Calculated properties

With DFT (PBEsol), we obtain for a hcp hafnium metal(10-10) slab (5.5 Å slab) an electronic DOS in a window of about ±0.2 eV centered on the Fermi energy of 1.493 states/eV per atom.

Calculations on the (010) surface of PtCuSn2 (Pnnm) (14.3 Å film) with MACE-MPA-0 (machine-learned potential) yield a specific surface energy of 0.72 J m-2.

Calculations on a monoclinic Al2In2BP5(010) slab (Cm) (5.8 Å slab) with DFT (LDA) (remark: doubtful: it includes the strain energy of another functional's geometry) yield a specific surface energy of 0.93 J m-2.

Calculations on MgCd2ZnO4 (Amm2) with DFT (PBE) yield an E_form of -1.48 eV atom⁻¹.

With DFT (PBE), we obtain for a chalcopyrite copper aluminum sulfide(110) slab (5.7 Å slab) a CBM depth below vacuum of 4.57 eV.

Calculations on vanadium on the titanium site in cubic LiSrTiH6 (F-43m) (on 1 of 4 sublattice sites) with DFT (PBEsol) (remark: doubtful) yield a net spin magnetic moment per cell of 5 μB and a largest atomic spin magnetic moment of 2.030 μB.

With DFT (LDA), we obtain for a sheet of rhombohedral chromium silicon tritelluride (R-3) (2L) a CBM depth below vacuum of 4.75 eV.

Calculations on a sheet of Sb2SeTe2 (Pm) (2 layers) with HSE06@PBE yield a calculated E_g^dir of 0.657 eV. As measured, bulk Sb2SeTe2 (alloy, R-3m) has a band gap of 0.42 eV (98 K, FTIR).

With DFT (PBE), we obtain for a sheet of rhombohedral SbVC2 (R3m) (thickness 1 layer) (remark: doubtful) an ionization energy of 5.86 eV.

Calculations on a trigonal InGa5As6(10-10) slab (P31m) (6.1 Å slab) with HSE06@PBE yield a calculated E_gap of 1.51 eV.

Calculations on Va_Al^{×} (6-fold site) in trigonal Cu2Al3 (P-3m1) (45-atom cell, Al-rich growth conditions) with DFT (PBE) (remark: doubtful) yield an E_form of 0.28 eV.

Calculations on HfTaNbC3 (Imm2) with DFT (r2SCAN) yield an electronic DOS in a window of about ±0.2 eV centered on the Fermi energy of 0.278 states/eV per atom.

With BLYP, we obtain for the (11-20) surface of Cd2SeTe (P3m1) (8.9 Å film) a CBM depth below vacuum of 3.89 eV.

Calculations on Cu_Li (next to 2 Fe, 4 Li and 4 N) in monoclinic lithium nitridoferrate(III) (C2/c) (on 1 of 12 sublattice sites) with DFT (PBE) yield a length of lattice vector a of 6.724 Å, a b-axis lattice constant of 9.549 Å, a unit-cell edge length c of 4.683 Å, an average distance from the impurity site to the 10 nearest atoms of 2.276 Å and a per-atom volume change ΔV/V_0 of 1.544 %.

With PET-OMat-S (machine-learned potential), we obtain for monoclinic Ga3B3AsSb5 (Cm) a Voigt–Reuss–Hill shear modulus of 38.91 GPa, a Young's modulus (Voigt–Reuss–Hill average) of 97.07 GPa and a maximum zone-centre vibrational frequency of the computational cell of 538.0 cm⁻¹.

With DFT (LDA), we obtain for a sheet of rhombohedral GeSb2STe3 (R3m) (2L) (remark: doubtful) a CBM depth below vacuum of 4.19 eV.

Calculations on Va_Se^{×} (next to 1 Ge and 2 Sn) in orthorhombic SnGeSe2 (Pmc2_1) (cell size N_atoms = 32) with rVV10 yield an average nearest-neighbor outward relaxation at the defect site of -0.402 Å and a maximum displacement of a host atom from its unrelaxed position of 0.430 Å.

With DFT (LDA), we obtain for Cu3AgO2 (R-3m) (remark: doubtful: the cell and its end members may not have kept one structure) a mixing enthalpy with respect to Pn-3m Cu2O and Pn-3m Ag2O of -31.89 meV per atom.

With DFT (LDA), we obtain for Hg_Al in hexagonal Ti4AlGeC2 (P-6m2) (at a (0001) biaxial strain of -1.2% (ordered structure's axes), site fraction 1/4) (remark: doubtful: it includes the strain energy of another functional's geometry) a substitution energy of 0.28 eV.

Calculations on monoclinic GaScAl2B2N6 (Cm) with PET-OMAD-S+D3(BJ) (machine-learned potential) yield an atomic volume of 9.3 Å3/atom.

With DFT (PBEsol), we obtain for tetragonal FePt3Ni2 (P4/mmm) a length of lattice vector a of 2.680 Å, a unit-cell edge length c of 10.88 Å, a D_calc of 16.12 g/cm³, an average nearest-neighbor distance of 2.616 Å and a mean Fe–neighbor distance (12 nearest neighbors) of 2.651 Å.

With DFT (PBE), we obtain for the (100) surface of CdMnS2 (Pmn21) (4.1 Å film) a largest atomic spin magnetic moment of 4.059 μB.

With rSCAN, we obtain for MnFe (Pm-3m) a magnetic moment of 1.71 μB per atom.

With DFT (LDA), we obtain for a sheet of monoclinic ZrTiSe2Te2 (Pm) (thickness 1 layer) (remark: doubtful) a work function of 5.10 eV.